Calculated properties

* IrSb2 (space group P21/c), (010) surface, 6.6 Å film: DFT (PBEsol) ionization potential 4.62 eV
* SrS₂O₆, freestanding sheet: MS2 ionization potential 8.33 eV
* ZrSrPI (space group R3m, No. 160), (112̄0) face, 8.1 Å film: v2-sregTM ionization potential 2.42 eV
* NbTiO₄ (space group I4₁md, No. 109), (110) face, 9.4 Å film: r2SCAN meta-GGA ionization potential 4.88 eV
* Cd2ZnS3 (space group Pmn21), (010) surface, 12.1 Å film: HSE06 hybrid DFT ionization potential 6.52 eV
* Zr3Se4Te2, S substituting for Te in a sheet, 16.7% S: DFT-LDA ionization potential 5.39 eV
* Al2NP (space group Cm), (010) surface, 8.7 Å film: HISS ionization potential 6.04 eV
* ZrSe₂I₂, substitutional Te impurity at the Se site (site 1 of 2) in a sheet, 1 in 12: DFT (PBEsol) (remark: doubtful) ionization potential 5.72 eV
* ordered Sn₀.₅Ge₀.₅Se (space group P2₁/m, No. 11), freestanding sheet, 1 layer: vdW-DF-C09 ionization potential 4.72 eV
* GaAl4P2As3 (space group I-4m2), (100) surface, 5.9 Å film: DFT (PBEsol) ionization potential 5.40 eV
* Sn₂BaTe₃ (space group P1̄, No. 2), (010) face, 7.0 Å film: HSE12s ionization potential 5.31 eV
* GaAl4PSb4 (space group Imm2), (100) surface, 4.3 Å film: WC ionization potential 5.17 eV
* BeRb₄P₂, (112̄0)-oriented slab, about 9 Å thick (on the ordered crystal's own axes): PBEsol+D3(BJ) ionization potential 2.55 eV
* CaSr₅O₆ (space group C2/m, No. 12), (010) face, 5.4 Å film: r2SCAN meta-GGA ionization potential 2.80 eV
* baddeleyite-type ScOF, (010) face, 10.2 Å film: r2SCAN meta-GGA ionization potential 3.91 eV
* ordered MoSe₀.₅Te₁.₅ (space group C2/m, No. 12), freestanding sheet, 1 layer: DFT-LDA (remark: doubtful) ionization potential 5.11 eV
* B2PAs (space group I-42d), (110) surface, 9.8 Å film: TASK ionization potential 5.43 eV
* vacancy-ordered double perovskite ZrRb₂Cl₆ (space group Fm3̄m, No. 225), (111) face, 5.8 Å film: HSE06 hybrid DFT ionization potential 7.92 eV
* YInI6, neutral I vacancy in a sheet, 32-atom cell: DFT (PBEsol) ionization potential 4.99 eV
* HfPt2S6 (space group R-3), sheet, 2 layers: r2SCAN+D3(BJ)-ATM ionization potential 6.39 eV
* InCdPS (space group R3m, No. 160), (112̄0) face, 8.3 Å film: r2SCAN meta-GGA ionization potential 5.87 eV
* Cu₂CaGeSe₄ (space group I4̄2m, No. 121), (100) face, 12.2 Å film: DFT-LDA ionization potential 4.87 eV
* ordered Ge₀.₅Si₀.₅C (space group Ama2, No. 40), (100) face, 7.9 Å film: HSE06 hybrid DFT ionization potential 4.96 eV
* In3Al2P4As (space group C2), (100) surface, 9.1 Å film: mTASK ionization potential 4.41 eV
* InGa4AsSb4 (space group Cm), (010) surface, 4.3 Å film: HSE06 hybrid DFT ionization potential 5.25 eV
* HgCd₃S₂Te₂ (space group P3m1, No. 156), (112̄0) face, 10.9 Å film: r2SCAN+D3(BJ) ionization potential 5.44 eV
* RuCs₂O₂Cl₄ (space group I4/mmm, No. 139), (100) face, 14.5 Å film: r2SCAN+rVV10 ionization potential 6.59 eV
* ZrPt2S2Se4 (space group Cm), sheet, 1 layer: HSE06+D3 (remark: doubtful) ionization potential 6.09 eV
* Mg2Pb3S3Se2 (space group R3m), (11-20) surface, 4.0 Å film: DFT (PBEsol) ionization potential 5.32 eV
* trirutile Ta₂ZnO₆, (100) face, 4.7 Å film: vdW-DF3-opt2 ionization potential 7.79 eV
* MgSn2Sb2 (space group Cmc21), (010) surface, 8.6 Å film: DFT (PBEsol) ionization potential 4.47 eV
* SnS (space group I4/m, No. 87), (100) face, 16.6 Å film: r2SCAN meta-GGA ionization potential 5.35 eV [measured: SnS (Pnma): ionisation energy 4.71 eV (single crystal, (100) face, XPS valence band edge and secondary electron cutoff)]